First-principles data

Crystal	Space group	Case	experiment	Method	Remark	V/N [Å³ per atom]
Cu3Au-type TiPt3	-	-	volume = 14.80 Å³/atom (diffraction)	PET-OMAD-S (machine-learned potential)	-	14.8
Mg2YAg	F-43m	-	-	MS2	-	22.0
rutile-type tungsten(IV) oxide	-	-	WO2 (P21/c): volume = 11.09 Å³/atom (diffraction)	SCAN+rVV10	-	11.0
Ca2CdZnS4	No. 25	-	-	GGA-PBEsol	-	25.8
RbCsKCu3P2	No. 166	(2,2) superlattice	-	HSE	-	26.8
Zn2SnGeAs4	No. 82	(1,1) superlattice	-	HSE	doubtful: a label or description may not fit the structure that was computed	24.1
MoW	P4/nmm	4 + 4 superlattice	-	r²SCAN	-	15.8
RuIrNi4Al2C	No. 99	(1,1) superlattice	-	GGA-PBEsol	-	11.5
Ta4ReWMnCr	No. 25	(1,1) superlattice	-	GGA-PBEsol	-	15.3
CrCo2In Heusler alloy	-	-	-	PET-OMat-S (machine-learned potential)	-	13.2
BaCoRhP2	No. 119	-	-	GGA-PBEsol	-	18.3
Ta2MoFe	No. 123	-	-	EAM (force field)	-	15.4
TaNb2SiGe	No. 26	(4,4) superlattice	-	PET-MAD-S 1.6 (machine-learned potential)	-	16.2
K6OSe2	No. 164	-	-	GGA-PBEsol	-	28.1
zircon-type lutetium vanadate	-	-	volume = 12.80 Å³/atom (298 K, diffraction)	GGA-PBEsol	-	12.7
Cs2SnGeCl2Br4	Cm	2 + 2 superlattice	-	MACE-MPA-0 (machine-learned potential)	-	38.8